Simulation summary

compound, symmetry, system, method, remark, result, lab value
RuPtO₄, No. 65, under 2 GPa, DFT (r2SCAN), -, distance from ruthenium to the furthest atom in its first coordination sphere 1.976 Å; volume change -0.733 %, -
SnSe₂, No. 20, -, DFT (r2SCAN), without LO-TO splitting, highest optical phonon frequency at Γ 253 cm^-1, -
CoRh₂In, No. 225, -, hybrid DFT (HSE06), -, frequency of the lowest Γ-point optical mode (negative values denote imaginary frequencies) 176.3 cm^-1, -
BaSr₂Ca₃As₆, No. 155, -, BEEF-vdW, -, volume 31 Å³ per atom, -
LaScN₂, No. 156, -, DFT (r2SCAN), -, heat of formation -1.7 eV per atom, -
MgTiAg₄, No. 65, -, PET-OMAD-S (machine-learned potential), -, volume 17 Å³ per atom, -
MgVO₃, No. 63, -3% uniaxial deformation along [001], hybrid DFT (HSE06), -, length of lattice vector a 5.259 Å; cell length b 10.21 Å; lattice constant c 5.061 Å; D_calc 3.014 g/cc; average distance from each atom to its closest neighbor 1.812 Å; minimum distance from V to its nearest neighbors 1.638 Å, -
Ga₅Al₃TeSe₇, No. 156, -1.5% equibiaxial strain in (0001), rVV10, -, energy relative to the unstrained structure 3.865 meV atom⁻¹; average in-plane stress (σxx + σyy)/2 (tensile > 0) -1.606 GPa, -
L12 Ni3Co, Pm-3m, -, RPA@PBEsol, doubtful: it includes the strain energy of another functional's geometry, heat of formation 0.0 eV per atom, -
InGa₂AlO₆, No. 148, "+1.5% (0001) biaxial strain, out-of-plane dimension fixed", r²SCAN+D3(BJ)-ATM, -, frequency of the lowest Γ-point optical mode (negative values denote imaginary frequencies) 115.8 cm^-1; ε∞ (isotropic average) 3.793; polarization-averaged long-wavelength refractive index 1.948; Δn (ne − no) -0.170, -
SiGe₄C, No. 156, -, PET-MAD-S 1.6 (machine-learned potential), without LO-TO splitting, highest optical phonon frequency at Γ 635 cm^-1, -
AgAu₂InSb₂, No. 115, -, PET-OMat-S (machine-learned potential), -, heat of formation -0.1 eV per atom, -
La2Mn2O3S2, I4/mmm, -, WC, -, highest spin moment of any atom 3.971 Bohr magnetons, -
RaBaSe2, R-3m, -, HISS, -, volume 38 Å³ per atom, -
BaAl₂Ge₂, No. 139, -, MACE-MPA-0 (machine-learned potential), -, volume 24 Å³ per atom, volume = 23.56 Å³/atom (diffraction)
CdAlInO₄, No. 74, -, DFT (LDA), doubtful, hole effective mass (harmonic mean over directions) 1.419 m₀, -